Calculated properties

At the r2SCAN level, a neutral vacant Ta site in Ba4Ta2Se9 (C2/c) shows a M_tot(with vacancy) − M_tot(pristine) of 1 μ_B.
At the r2SCANh level, TiSi2O6 (C2/c) shows an E_f of -3.13 eV per atom.
According to r2SCAN, VPt8 (I4/mmm) has a G of 89 GPa and a Young's modulus of elasticity of 241 GPa.
At the r2SCAN level, BaC2O2N2 (R-3c) shows a position of the hole polaron level relative to the valence band edge of 2.20 eV and a self-trapping energy of the hole polaron of 0.91 eV.
According to r2SCAN, CaZn2P2 (0001) (P-3m1) has a γ_surf of 0.57 J m-2.
According to r2SCAN, CsNb3Sn5 (P6/mmm) has a G of 21 GPa and a Young's modulus of elasticity of 50 GPa.
According to HSE06, CaYAlO4 (Pnma) has a calculated direct gap Eg^dir of 5.90 eV.
According to r2SCAN+rVV10, SnGeSi8 (I-4) has a bulk elastic modulus of 88 GPa.
According to r2SCAN, Sr7PtTa32O88 (P1) (no spin) has a mean atomic volume of 13.1 Å³/atom.
At the DD-r2SCANH with spin-orbit coupling level, Mg5Te4Se (R3m) shows a calculated energy gap of 1.80 eV.
At the r2SCAN level, NiRhBi4 (P2/m) shows a bulk elastic modulus of 85 GPa.
At the HSE06 level, rhombohedral LaGaO3 (R-3c) shows a calculated direct gap Eg^dir of 5.63 eV, a mass per unit volume of 7.26 g/cc and an energy relative to competing phases of 17 meV/atom. When LaGaO3 (orthorhombic perovskite, Pnma) is measured, the band gap is 4.4 eV. When LaGaO3 (perovskite, Pnma) is measured, the density is 7.208 g/cm³ (from unit-cell volume).
At the the study of doping limits (r2SCAN, against HSE06's band edges) level, NiPt2P6 (P-3) shows a p-type pinning level E_pin − E_VBM of -0.51 eV.
At the r2SCAN+rVV10 level, BaSe3S4 (P-1) shows a bulk elastic modulus of 25 GPa.
At the r2SCAN level, Zr3TiC4 (C2/m) shows a mass per unit volume of 6.20 g/cc, an energy relative to competing phases of 55 meV/atom, a cohesive energy per atom of 7.47 eV per atom and an electronic DOS g(EF) of 0.13 per eV per atom.
According to r2SCAN, NaNi2AlO6 (C2/m) has a mass per unit volume of 3.88 g/cc, an energy relative to competing phases of -12 meV/atom and a cohesive energy per atom of 4.83 eV per atom.
At the r2SCAN level, Nb9B2N8 (10-13) (P-6m2) shows a γ_surf of 2.70 J m-2.
At the r2SCAN+rVV10 level, BiRhSe (P213) shows a mass per unit volume of 10.32 g/cc, an energy relative to competing phases of -110 meV/atom and a cohesive energy per atom of 4.19 eV per atom. In the lab, it shows a density of 10.47 g/cm³ (pyrite type, 298 K, ordered, X-ray density).
At the r2SCAN level, CoNiAs2 (Pmma) shows an E_f of -0.23 eV per atom.
At the r2SCAN level, Cu2In2TeS3 (C2) shows a mass per unit volume of 5.19 g/cc, an energy relative to competing phases of 29 meV/atom and a cohesive energy per atom of 3.50 eV per atom.
According to HSE06, chalcopyrite BeCN2 has a magnetic moment of 0.00 μB per atom.
According to PBEsol, Pt2TlSi (Pmmn) has a mean atomic volume of 18.2 Å³/atom.
According to r2SCAN, Ca2Hf7O16 (R-3) has a magnetic moment of 0.00 μB per atom.
According to an estimate of Ce³⁺'s light (PBEsol ΔSCF and a learned potential's force constants), LiSrAlN2 (P21/c) has an estimated Ce³⁺ Stokes shift of 0.22 eV and a predicted full width at half maximum of each of the two Ce³⁺ emission sub-bands at room temperature of 197 meV.
At the r2SCAN level, MgTi3C2N2 (R-3m) shows a G of 182 GPa and a Young's modulus of elasticity of 435 GPa.
According to HSE06, Hf2O2SeS (P21) has a calculated direct gap Eg^dir of 4.30 eV.
At the r2SCAN level, TiTa3Hg (P4/nmm) shows a G of 49 GPa and a Young's modulus of elasticity of 132 GPa.
According to r2SCAN, perovskite CaRhO3 (Pnma) has a mean atomic volume of 11.3 Å³/atom.
According to r2SCAN, MgFePd2 (I4/mmm) has a mass per unit volume of 8.27 g/cc, an energy relative to competing phases of 75 meV/atom, a cohesive energy per atom of 4.01 eV per atom and an electronic DOS g(EF) of 0.54 per eV per atom.
At the PBEsol level, TiNi5Pt5ZnAl8 (I-4m2) shows a magnetic moment of 0.00 μB per atom.
According to G₀W₀@r2SCAN, HgCdP4 (P21/c) (start: r²SCAN) has a minimum direct G0W0 band gap (r2SCAN starting point) of 1.08 eV and a difference between the direct and fundamental band gaps (G0W0 from r2SCAN) of 0.00 eV.
At the r2SCAN level, K2Sc6Se6S3 (0001) (P63/mcm) shows an electron work function of 0.54 eV.